| Formula | Symmetry | Case | Functional | Result | expt. |
|---|---|---|---|---|---|
| HScTe | P-6m2 | - | r²SCAN | isochoric thermal pressure coefficient γ_V at 300 K from r²SCAN 3.37 MPa/K | - |
| 4Hb-S2Ta | - | - | vdW-DF3-opt2 | heat of formation -1.14 eV/atom | S2Ta (hexagonal): formation enthalpy -354 kJ/mol (298 K) |
| Ga2MgN4Si | I-42m | - | r2SCAN, averaged at 300 K | direction-averaged hole mass 1.24 m0 | - |
| RbI2 | P-1 | - | rev-vdW-DF2 | average volume per atom 46.9 A^3/atom | - |
| CuORb | Pnma | - | r²SCAN | average electron effective mass 1.29 m0 | - |
| Au2BaSb2 | P4/nmm | - | r²SCAN | heat of formation -0.67 eV/atom | - |
| Cl6CuPa | P1 | spin polarization neglected | r²SCAN | average volume per atom 29.2 A^3/atom | - |
| Na3Br3(ClO2)2 | C2/m | - | r2SCAN, on the structure from r2SCAN | optical relative permittivity at the r²SCAN level 3.01 | - |
| B2Ru3Y | P6/mmm | - | PBEsol | average volume per atom 12.8 A^3/atom | volume 13.13 Å³/atom (diffraction) |
| MoO8V2 | Pmmn | - | r²SCAN | calculated density 3.70 g/cm^3; energy relative to competing phases 21 meV/atom; cohesion energy 5.73 eV/atom | - |
| PdTe4Y5 | Cmcm | spin polarization neglected | r²SCAN | average volume per atom 28.0 A^3/atom | - |
| NiTl | P6/mmm | - | r2SCAN+rVV10 | calculated density 12.29 g/cm^3; energy relative to competing phases 106 meV/atom; cohesion energy 3.53 eV/atom; DOS at E_F 0.50 per eV per atom | - |